formula  space group  case  lab value  theory  remark  atomic volume [Å^3/atom]
Ba2Lu2O5  Ima2  -  -  MACE-MPA-0 (machine-learned potential)  -  18
Cs3H2F  Cmmm  -  -  SevenNet-0 (machine-learned potential)  -  32
CdPbTe2  P4/mmm  -  -  PET-OMAD-S (machine-learned potential)  -  30
Pb5Sn2Se2Te5  R3m  -  -  r²SCAN  -  33
AgCu2Sb4  R-3m  -  -  HSE06  doubtful: it relaxed to a cell whose proportions differ from the given one's by over 8%  22
Ga4GeO4  Cmc21  -  -  SevenNet-l3i5 (machine-learned potential)  -  18
NbMoIr2Co4  Cmmm  -  -  SevenNet-0 (machine-learned potential)  -  13
GeSi6C3  R3m  -  -  r²SCAN+rVV10  -  14
SrBiO3  P21/c  -1.5% biaxial strain in the (010) plane  unstrained SrBiO3 (P21/c): volume 15.38 Å³/atom (diffraction)  PBEsol  -  15
Fe5Co2Pt2Ni  P4mm  -1.2% biaxial strain parallel to (100)  -  SevenNet-l3i5 (machine-learned potential)  -  12
Ir3Au  I4/mmm  -  -  PBEsol  -  15
Fe3Pd5  P4/mmm  uniaxial strain ε = -2.4% along [100]  -  MEAM (force field)  -  14
MgCdSe2  P-6m2  -  -  PBEsol  -  26
Mg4Bi2N  I4/mmm  -  -  HSE06  -  20
CsIH6  R-3m  -  -  rSCAN  -  19
Ga4Al3As7  R3  external pressure of 6 GPa  -  SOGGA  -  21